Computed values

formula & symmetry & system & theory & remark & result & experiment \\
\hline
2H-germanium carbide & - & (0001) in-plane biaxial strain of -0.75% & GGA-PBEsol & - & calculated band gap 2.3 eV & - \\
ZnIrLaCa & Amm2, orthorhombic & uniaxial strain ∥ [001]: -0.75% & GGA-PBEsol & - & calculated band gap 0.0 eV & - \\
Cu2Ag2Ni3 & I4mm, tetragonal & - & GGA-PBEsol & - & volume 12 Å³ per atom & - \\
TiZrSi4 & P-1, triclinic & +1.5% shear, axes [100] and [010] & GGA-PBEsol & - & density of states within about 0.4 eV of the Fermi level 0.288 states/eV per atom; energy relative to the unstrained cell 0.954 meV/atom; shear stress 1.368 GPa & - \\
AlFe2 & P-3m1, trigonal & - & LDA+SOC & - & magnetic moment 1.4 μB per atom & - \\
PbAu4 & I4/m, tetragonal & - & PET-OMAD-S (machine-learned potential) & - & formation energy 0.0 eV per atom & - \\
In2B3NSb4 & R3m, rhombohedral & - & r²SCAN & - & formation energy 0.5 eV per atom & - \\
Mg5Cd & Amm2 & - & r²SCAN & - & volume 22 Å³ per atom & - \\
AgInTe2 & P3m1 & - & r²SCAN & doubtful: the average over energy may be far from the value at the Fermi level itself, and can even change the other way & density of states within about 0.2 eV of the Fermi level 0.133 states/eV per atom & - \\
Ta3W2Nb4 & P-3m1, trigonal & - & PET-OMat-S (machine-learned potential) & without LO-TO splitting & highest zone-center phonon 197 cm⁻¹ & - \\
tetragonal cesium lead bromide & - & - & TASK & - & calculated band gap 3.2 eV & - \\
bcc iron & - & - & WC & - & magnetic moment 2.1 μB per atom & saturation moment per atom 2.2 μB (bulk) \\
wurtzite-derived Mg2PN3 & - & uniaxial strain ∥ [010]: +2.4% & HSE & - & lattice constant a 9.657 Å; lattice constant b 5.777 Å; lattice constant c 4.642 Å; density 3.119 g/cm³; mean distance to the nearest neighbour 1.778 Å; shortest distance from P to its first shell of neighbours 1.615 Å & Mg2PN3 (Cmc21): a = 9.759, b = 5.635, c = 4.743 Å (diffraction, on the paper's own axes) \\
Fe6BSi2 & P-62m, hexagonal & (0001) in-plane biaxial strain of +1.5% & r²SCAN & - & density of states within about 0.2 eV of the Fermi level 0.410 states/eV per atom; spin polarisation near the Fermi level -49.53 %; largest spin moment on one atom 2.490 μB; energy relative to the unstrained cell 5.068 meV/atom; mean in-plane stress, positive in tension 4.836 GPa & - \\
Ag3Ni2Y3 & P-62m, hexagonal & (0001) biaxial strain, ε_∥ = +2%, ε_⊥ = 0 & r²SCAN & - & mean distance to the nearest neighbour 2.865 Å; shortest distance from Ni to its first shell of neighbours 2.855 Å; longest distance from Ni to its first shell of neighbours 2.881 Å & - \\
In3Os & P42/mnm, tetragonal & - & r²SCAN & - & electron effective mass 0.58 electron masses & - \\
Ge6Se5Te & C2/m, monoclinic & uniaxial strain ∥ [100]: +1.5% & PET-MAD-S 1.6 (machine-learned potential) & - & volume 24 Å³ per atom & - \\
TiNb4C4 & I4/m, tetragonal & - & r²SCAN & - & density 7.029 g/cm³; mean distance to the nearest neighbour 2.094 Å; lattice constant a 7.020 Å; lattice constant c 4.482 Å; mean distance from the Ti site to its 4 nearest neighbours 2.181 Å & - \\
AlTi2SmN & P4/mmm, tetragonal & - & PET-OMat-S (machine-learned potential) & - & formation energy -0.8 eV per atom & - \\
Al3Co3NbTa & P4mm, tetragonal & (001) in-plane biaxial strain of +1% & SCAN & doubtful: the average over energy may be far from the value at the Fermi level itself, and can even change the other way & density of states within about 0.2 eV of the Fermi level 0.814 states/eV per atom & - \\
Ga3In3PSb5 & Pmm2, orthorhombic & (001) in-plane biaxial strain of -1.2% & HSE & - & density of states within about 0.4 eV of the Fermi level 0.314 states/eV per atom & - \\
B-tantalum pentoxide & C2/c, monoclinic & uniaxial strain ∥ [100]: -4.5% & HSE & - & longest distance from Ta to its first shell of neighbours 2.206 Å; mean transverse strain 1.240 % & - \\
Zn4Co3Fe & P4/mmm, tetragonal & lattice fixed to that of FeCo3Al4 & OFR2 & - & magnetic moment 0.4 μB per atom & - \\
Nb6Mg3O11 & P-3m1, trigonal & (0001) in-plane biaxial strain of -2.25% & MN12-SX & - & calculated band gap 1.3 eV & - \\